Simulation summary

At the PBEsol+U level, CdZn3O4 (cadmium zinc oxide) (R-3m, No. 166) ((0001) biaxial strain, ε = +2%) shows an average volume per atom of 10.7 Å3/atom. At the OFR2 level, intermetallic LaPt3 (Pm-3m, No. 221) shows an average volume per atom of 18.3 Å3/atom. Experiment gives it a volume of 16.91 Å³/atom (diffraction). At the PET-OMAD-S (machine-learned potential) level, Sn3S (tin sulfide) (Pmm2, No. 25) ((001) biaxial strain, ε = +3%) shows an average volume per atom of 26.6 Å3/atom. According to MS-B86bl, intermetallic Mo3Zn (Pm-3n, No. 223) has an average volume per atom of 14.9 Å3/atom. At the PET-OMAD-S (machine-learned potential) level, wurtzite-derived Zn2PN3 (under uniaxial strain of +2.4% in the [100] direction) shows an average volume per atom of 10.5 Å3/atom. According to MS0, AlIn3Sb2As2 (P3m1, No. 156) has an average volume per atom of 30.3 Å3/atom. According to PET-OMat-S (machine-learned potential), intermetallic Co4AgAl5 (P4/mmm, No. 123) has an average volume per atom of 12.6 Å3/atom. According to PET-MAD-S 1.6 (machine-learned potential), Sb4GaP3As2 (Cm, No. 8) has an average volume per atom of 24.5 Å3/atom. At the DFT-r2SCAN level, CsAgS3 (cesium silver sulfide) (C2/c, No. 15) ((001) biaxial strain, ε = +2%) shows an average volume per atom of 29.2 Å3/atom. According to DFT-PBEsol, Sc2CoSnGe (scandium cobalt tin germanide) (C2/m, No. 12) has an average volume per atom of 18.1 Å3/atom. According to Stillinger-Weber (force field), Zn6SSe4Te (P3m1, No. 156) has an average volume per atom of 23.4 Å3/atom. At the PET-OMat-S (machine-learned potential) level, intermetallic MnCo2Al2Ga2 (P-4m2, No. 115) shows an average volume per atom of 13.4 Å3/atom. At the HSE06+D3 level, C3H9ClSi (P21/m) (at 4 GPa) shows an average volume per atom of 8.7 Å3/atom. At the DFT-HSE06 level, Ge6SSe4Te (Cm, No. 8) (under 1.5 GPa) shows an average volume per atom of 22.7 Å3/atom. At the DFT-PBEsol level, intermetallic Pd2AgSn6 (C2/m, No. 12) shows an average volume per atom of 22.2 Å3/atom. According to DFT-PBEsol, Pb5S2SeTe2 (I4mm, No. 107) ((110) biaxial strain, ε = +2.4%) has an average volume per atom of 31.1 Å3/atom. According to Stillinger-Weber (force field), Hg5Zn3Se4Te4 (Cm, No. 8) (Cm-type order, 58% pairs of dissimilar atoms) has an average volume per atom of 28.7 Å3/atom. According to PET-OMAD-S (machine-learned potential), BeSe2 (beryllium selenide) (Pnnm, No. 58) has an average volume per atom of 17.2 Å3/atom. According to DFT-PBEsol, Hf3InP (hafnium indium phosphide) (Cmcm, No. 63) has an average volume per atom of 20.2 Å3/atom. According to MACE-MPA-0 (machine-learned potential), CrMnAs2 (chromium manganese arsenide) (Pmn21, No. 31) ((100) biaxial strain, ε = -0.5%) has an average volume per atom of 15.0 Å3/atom. According to SOGGA, intermetallic Ag2CuIn2 (C2/m, No. 12) has an average volume per atom of 17.7 Å3/atom. According to DFT-r2SCAN, WGeO4 (P4/mmm, No. 123) has an average volume per atom of 9.6 Å3/atom. At the MACE-MPA-0 (machine-learned potential) level, CaFeNiSi2 (calcium iron nickel silicide) (I-4m2, No. 119) ((001) biaxial strain, ε = -2%) shows an average volume per atom of 15.1 Å3/atom. According to PET-MAD-S 1.6 (machine-learned potential), Mg6Si2NF (Fm-3m, No. 225) has an average volume per atom of 15.3 Å3/atom. According to PET-MAD-S 1.6+D3(BJ) (machine-learned potential), PN2F5 (P1) has an average volume per atom of 15.3 Å3/atom. At the PET-OMAD-S (machine-learned potential) level, CsAuO (cesium gold oxide) (I4/mmm, No. 139) shows an average volume per atom of 25.9 Å3/atom. Experiment gives CsAuO (I4/mmm) a volume of 26.54 Å³/atom (diffraction). According to DFT-PBEsol, Ca9Te2SeC9 (P-62m, No. 189) has an average volume per atom of 19.5 Å3/atom. At the DFT-r2SCAN level, Ti2Pd2AlSb (titanium palladium aluminum antimonide) (Ama2, No. 40) (under 2.5 GPa) shows an average volume per atom of 18.4 Å3/atom. At the PET-OMat-S+D3(BJ) (machine-learned potential) level, thiourea (CH4N2S) phase VI (Pnma, No. 62) (under 2 GPa) shows an average volume per atom of 9.2 Å3/atom. At the DFT-PBE level, intermetallic Mo10Fe4Al (Amm2, No. 38) shows an average volume per atom of 14.3 Å3/atom. At the DFT-PBEsol level, Al6GaSb4As3 (R3m, No. 160) shows an average volume per atom of 26.4 Å3/atom. According to DFT-PBEsol, intermetallic TiTaRe3 (Fmm2, No. 42) has an average volume per atom of 15.2 Å3/atom.